revTPSS gives tetragonal ordered Hf<sub>0.75</sub>Ti<sub>0.25</sub>O<sub>2</sub> in I-42m (at p = 16 GPa) a calculated lowest direct band-gap energy E<sub>dir</sub> of 3.740 eV.
PBE+U gives EuB2S4 in P21/c a net magnetic moment μ of 1.0 μB/atom.
MACE-MPA-0 (machine-learned potential) predicts that cubic SrPb<sub>3</sub> in Pm-3m has a volume of 32 Å³ per atom. When SrPb3 (P4/mmm) is measured, the volume is 30.84 Å³/atom (diffraction).
GW (G0W0@PBEsol) predicts that orthorhombic GaB<sub>2</sub>N<sub>3</sub> in Imm2 (-0.8% (001) biaxial strain) has a calculated lowest direct band-gap energy E<sub>dir</sub> of 4.612 eV.
RPBE predicts that Rb2LiMoF6 in Fm-3m has a largest atomic spin magnetic moment of 3.007 Bohr magnetons.
DFT (PBE) gives zinc-blende Sn<sub>0.5</sub>Ge<sub>0.5</sub> a volume of 31 Å³ per atom.
DFT (PBEsol) predicts that monoclinic GaB<sub>2</sub>N<sub>2</sub>P in Cm (remark: doubtful) has a harmonic mean of the directional hole effective masses of 0.488 m_0.
DFT (PBE) predicts that orthorhombic CoNi<sub>3</sub>Si<sub>8</sub> in Cmmm (+2% strain applied along the [001] axis) has a volume of 13 Å³ per atom.
PET-OMat-S (machine-learned potential) predicts that cubic Ac<sub>2</sub>ZnGe in Fm-3m has a polycrystalline longitudinal sound velocity of 2.954 km/s, a speed of sound (shear waves, polycrystal) of 1.597 km/s and a θ<sub>D</sub> from elastic constants of 171.7 K.
SevenNet-0 (machine-learned potential) gives SnSi4Ge5 in Cm an E<sub>f</sub> of 0.0 eV per atom.
DFT (r2SCAN) gives orthorhombic ordered Sn<sub>0.25</sub>Si<sub>0.75</sub> in Pmma (same cell size and shape as GeSi<sub>3</sub>) a DOS near E<sub>F</sub> (about ±0.2 eV) of 0.081 states/eV per atom.
DFT-LDA predicts that tetragonal BSb in P4/nmm has an E<sub>f</sub> of 0.9 eV per atom.
rSCAN predicts that hexagonal MnTe in P6<sub>3</sub>/mmc ([0001], [1-100] shear strain component = +2.25%) has a largest atomic spin magnetic moment of 4.013 Bohr magnetons. Measurements on unstrained MnTe (NiAs type, P63/mmc) find an ordered moment of 5 μB (for Mn).
revPBE gives rhombohedral ordered PtGe<sub>0.25</sub>Si<sub>0.75</sub> in R3m a DOS near E<sub>F</sub> (about ±0.2 eV) of 0.221 states/eV per atom.
DFT (PBE) predicts that γ′-Co<sub>4</sub>N has a DOS near E<sub>F</sub> (about ±0.2 eV) of 1.349 states/eV per atom, a spin polarisation in the vicinity of the Fermi level of -80.90 % and a largest atomic spin magnetic moment of 1.930 Bohr magnetons. In experiments on Co4N (Pm-3m), the ordered moment is 1.43 μB (film, for Co, 300 K, XMCD).
DFT-LDA predicts that tetragonal MnSn<sub>2</sub> in I4/mcm has a DOS near E<sub>F</sub> (about ±0.2 eV) of 0.583 states/eV per atom, a spin polarisation in the vicinity of the Fermi level of -31.31 % and a largest atomic spin magnetic moment of 2.036 Bohr magnetons. Experiment gives MnSn2 (I4/mcm) an ordered moment of 2.3 μB (tetragonal, for Mn, neutron diffraction).
DFT (r2SCAN) gives monoclinic ordered Ta<sub>0.5</sub>Nb<sub>0.5</sub>O<sub>2</sub> in P2<sub>1</sub>/c (+3.6% (100) biaxial strain) an a of 5.610 Å, a b lattice parameter of 5.122 Å, a c of 5.933 Å, a density of 7.647 g/cm3, a nearest-neighbor distance averaged over all atoms of 2.051 Å and a shortest Nb–neighbor distance in the first coordination shell of 2.055 Å.
LAK predicts that an atomically thin sheet of Sn<sub>2</sub>ZrPtS<sub>4</sub>Se<sub>4</sub> has an ionisation energy of 6.3 eV.
DFT (r2SCAN) gives simple cubic Sb (remark: doubtful) a DOS near E<sub>F</sub> (about ±0.4 eV) of 0.461 states/eV per atom.
LAK gives rhombohedral NiPt in R-3m a net magnetic moment μ of 0.6 μB/atom. As measured, NiPt (disordered, Fm-3m) has a saturation moment per atom of 0.25 μB (disordered, vibrating sample magnetometer).
DFT (PBE) gives Ga3SbAs2 in P3m1 an E<sub>f</sub> of -0.3 eV per atom.
DFT (PBEsol) gives an atomically thin sheet of MoSeTe (biaxially strained in plane by -1.5%) a nearest-neighbor distance averaged over all atoms of 2.585 Å, an out-of-plane distance between the outermost atoms of 3.947 Å, a shortest Mo–neighbor distance in the first coordination shell of 2.489 Å and a longest Mo bond length in the first coordination shell of 2.780 Å.
WC gives tetragonal PbTi<sub>2</sub>GeO<sub>6</sub> in P4mm a volume of 13 Å³ per atom.
DFT (PBEsol) gives Rb4NCl in C2/m (-1.2% biaxial strain in the (001) plane) an a of 14.80 Å, a b lattice parameter of 4.465 Å, a c of 8.257 Å, a density of 2.416 g/cm3, a nearest-neighbor distance averaged over all atoms of 2.883 Å and a shortest N–neighbor distance in the first coordination shell of 2.767 Å.
DFT-LDA predicts that chalcopyrite MgSiP2 in I-42d (+1.5% biaxial strain in the (001) plane) has an electron effective mass of 0.36 m_0.
RPBE predicts that Mn5O8 in C2/m has a largest atomic spin magnetic moment of 4.083 Bohr magnetons. Measurements on it find an ordered moment of 2.4 μB (for Mn, 9 K, neutron powder diffraction).
PET-OMat-S (machine-learned potential) predicts that CaMgHf2P4 in P4/mmm has a volume of 19 Å³ per atom.
EAM (force field) predicts that B2 CoAl in Pm-3m (+1% biaxial strain in the (110) plane) has a min. optical phonon freq. at Γ (imag. as negative) of 344.5 1/cm.
GFN1-xTB (tight binding) predicts that Ti in Fm-3m (+1.6% uniaxial strain along [110]) has a total energy per atom referenced to zero strain of 2.702 meV atom⁻¹ and an axial stress under uniaxial loading (tensile positive) of 2.579 GPa.
SevenNet-l3i5 (machine-learned potential) predicts that trigonal Ga<sub>4</sub>Al<sub>2</sub>N<sub>3</sub>P<sub>3</sub> in P3m1 has a min. optical phonon freq. at Γ (imag. as negative) of 54.10 1/cm.
DFT (PBEsol) predicts that MgZn5Se3Te3 in P3m1 has a density of 5.197 g/cm3, a nearest-neighbor distance averaged over all atoms of 2.514 Å, an a of 4.158 Å, a c of 20.72 Å and a ⟨d⟩ from the Mg site to its 4 NNs of 2.715 Å.
GLLB-SC gives tetragonal Mg<sub>3</sub>F<sub>2</sub>Br<sub>4</sub> in I4/mmm (+2.4% (001) biaxial strain) an electron effective mass of 0.44 m_0.